Simulation summary

[PBEsol] O9S2U (P-1), N_O center (site 2 of 9), dopant: N, 5.56%: lattice parameter along the a axis = 6.598 Å, length of lattice vector b = 6.871 Å, unit-cell edge length c = 8.102 Å, average distance from the dopant atom to the nearest neighboring atom = 1.786 Å, relative change in volume per atom = -0.234 %
[r2SCAN] strontium thioaluminate (Cccm): lattice parameter along the a axis = 5.937 Å, length of lattice vector b = 10.55 Å, unit-cell edge length c = 10.59 Å
[r2SCAN] La6Sc3Pd2Ir10Sb9 (C222), close pair: lattice parameter along the a axis = 6.174 Å, length of lattice vector b = 18.98 Å, unit-cell edge length c = 11.17 Å, minimum Pd–Pd separation = 3.087 Å
[r2SCAN] Ga5In2P7 (Cm): lattice parameter along the a axis = 13.08 Å, length of lattice vector b = 3.938 Å, unit-cell edge length c = 11.86 Å
[r2SCAN] HfPt9Sn2 (P4/mmm), Cu_Pt center (site 3 of 4), 1-in-36 replacement: lattice parameter along the a axis = 4.014 Å, unit-cell edge length c = 12.06 Å, mean dopant-site bond length (CN = 12) = 2.820 Å, relative change in volume per atom = -0.338 %
[r2SCAN] Br2CaClK (Cmcm): lattice parameter along the a axis = 4.252 Å, length of lattice vector b = 14.09 Å, unit-cell edge length c = 10.23 Å
[r2SCAN+D3(BJ)] Sb4STe5 (Pm): lattice parameter along the a axis = 7.315 Å, length of lattice vector b = 4.225 Å, unit-cell edge length c = 10.54 Å
[r2SCAN] ordered In0.625Ga0.375As (Pm), Sn_As center (site 4 of 8), 1-in-16 replacement: lattice parameter along the a axis = 7.312 Å, length of lattice vector b = 4.201 Å, unit-cell edge length c = 14.09 Å, mean dopant-site bond length (CN = 4) = 2.732 Å, relative change in volume per atom = 1.571 %
[r2SCAN] Hf12In3Ga (P4/mmm), Ti substituting for Hf (site 1 of 5), 1 in 24: lattice parameter along the a axis = 4.377 Å, unit-cell edge length c = 17.47 Å, mean dopant-site bond length (CN = 12) = 3.085 Å, relative change in volume per atom = -0.653 %
[r2SCAN] Ti2Ta2Zn (Fmmm): lattice parameter along the a axis = 3.584 Å, length of lattice vector b = 4.300 Å, unit-cell edge length c = 21.94 Å, mass per unit volume = 10.27 g/cm^3, ⟨d_NN⟩ = 2.776 Å, minimum nearest-neighbour distance = 2.761 Å
[r2SCAN] RhSn2 (I4/mcm), In substituting for Sn, 1 in 16: lattice parameter along the a axis = 6.446 Å, unit-cell edge length c = 5.684 Å, mean dopant-site bond length (CN = 15) = 3.229 Å, relative change in volume per atom = -0.100 %
[r2SCAN] Fe3Mn2Ni3 (P4mm): lattice parameter along the a axis = 3.607 Å, unit-cell edge length c = 7.372 Å, mass per unit volume = 7.853 g/cm^3, ⟨d_NN⟩ = 2.510 Å, mean interatomic distance between manganese and its 12 nearest neighbouring atoms = 2.571 Å
[HSE06] lanthanum stannate pyrochlore, Re atom occupying a Sn lattice site, 1 in 8: lattice parameter along the a axis = 10.68 Å, mean dopant-site bond length (CN = 6) = 2.045 Å, relative change in volume per atom = -0.472 %
[r2SCAN] B4NbTi2 (Immm): lattice parameter along the a axis = 3.061 Å, length of lattice vector b = 3.286 Å, unit-cell edge length c = 13.82 Å
[r2SCAN] MnPd9Ni2 (P4/mmm): lattice parameter along the a axis = 3.850 Å, unit-cell edge length c = 11.56 Å
[r2SCAN] RuYZn2 (I4/mmm): lattice parameter along the a axis = 4.043 Å, unit-cell edge length c = 8.189 Å
[PBEsol] Eu2Ag2PAs (P-6m2): lattice parameter along the a axis = 4.391 Å, unit-cell edge length c = 7.744 Å
[r2SCAN] Pb8SSe6Te (Cmmm), Cl substituting for Se (site 2 of 2), 1 in 12: lattice parameter along the a axis = 8.773 Å, length of lattice vector b = 24.82 Å, unit-cell edge length c = 4.387 Å, mean dopant-site bond length (CN = 6) = 3.191 Å, relative change in volume per atom = 0.375 %
[r2SCAN] NiRuW2 (P4/mmm), Cu_Ru center, 1-in-8 replacement: lattice parameter along the a axis = 3.806 Å, unit-cell edge length c = 3.821 Å, mean dopant-site bond length (CN = 12) = 2.693 Å, relative change in volume per atom = -0.389 %
[r2SCAN] oP10-iron tetraboride, Cu_Fe center, 1-in-8 replacement: lattice parameter along the a axis = 4.574 Å, length of lattice vector b = 5.250 Å, unit-cell edge length c = 2.992 Å, mean dopant-site bond length (CN = 12) = 2.180 Å, relative change in volume per atom = 1.147 %
[r2SCAN] Ga2S2Te (I41md), Bi_S center, 1-in-16 replacement: lattice parameter along the a axis = 7.162 Å, unit-cell edge length c = 10.41 Å, mean dopant-site bond length (CN = 3) = 2.761 Å, relative change in volume per atom = 2.364 %
[r2SCAN] ordered Ta0.25Nb0.75N (Amm2): lattice parameter along the a axis = 2.950 Å, length of lattice vector b = 5.759 Å, unit-cell edge length c = 10.21 Å
[r2SCAN] SrCu2O3 (Pmmn), Ca substituting for Sr, 1 in 8: lattice parameter along the a axis = 3.920 Å, length of lattice vector b = 11.46 Å, unit-cell edge length c = 3.477 Å, mean dopant-site bond length (CN = 8) = 2.543 Å, relative change in volume per atom = -1.276 %
[r2SCAN] ordered BaMg0.75Zn0.25 (P4/mmm), In_Zn center, 1-in-4 replacement: lattice parameter along the a axis = 4.260 Å, unit-cell edge length c = 17.68 Å, mean dopant-site bond length (CN = 8) = 3.631 Å, relative change in volume per atom = 1.008 %
[r2SCAN] Ag6Pt7 (R-3m): lattice parameter along the a axis = 5.299 Å, unit-cell edge length c = 27.37 Å, mass per unit volume = 15.07 g/cm^3, ⟨d_NN⟩ = 2.706 Å, minimum nearest-neighbour distance = 2.621 Å
[r2SCAN] geikielite (magnesium metatitanate), W_Ti center, 1-in-8 replacement: lattice parameter along the a axis = 5.065 Å, unit-cell edge length c = 13.93 Å, mean dopant-site bond length (CN = 6) = 2.009 Å, relative change in volume per atom = 0.790 %
[r2SCAN] Ir3Sc4 (R-3m): lattice parameter along the a axis = 4.517 Å, unit-cell edge length c = 22.11 Å
[r2SCAN] Cs3Li2Br5 (Cm), S substituting for Br (3-fold site), 1 in 15: lattice parameter along the a axis = 7.458 Å, length of lattice vector b = 25.39 Å, unit-cell edge length c = 4.397 Å, mean dopant-site bond length (CN = 3) = 2.457 Å, relative change in volume per atom = -0.947 %
[HSE06] FeLiO6Ti2 (R3) (remark: not the ground state): lattice parameter along the a axis = 5.020 Å, unit-cell edge length c = 13.76 Å, mass per unit volume = 4.223 g/cm^3, ⟨d_NN⟩ = 1.887 Å, mean interatomic distance between titanium and its 3 nearest neighbouring atoms = 1.858 Å
[HSE06] beta-NaFeO2-type magnesium silicon nitride, Sb_Mg center, dopant: Sb, 12.5%: lattice parameter along the a axis = 5.292 Å, length of lattice vector b = 6.538 Å, unit-cell edge length c = 5.062 Å, mean dopant-site bond length (CN = 4) = 2.397 Å, relative change in volume per atom = 3.565 %
[r2SCAN] D019 GaMn3 (P63/mmc) (remark: not the ground state): lattice parameter along the a axis = 5.474 Å, unit-cell edge length c = 4.443 Å [observed: a = 5.391, c = 4.348 Å]
[r2SCAN] Cu2NbPt5 (C2/m): lattice parameter along the a axis = 5.645 Å, length of lattice vector b = 5.645 Å, unit-cell edge length c = 7.849 Å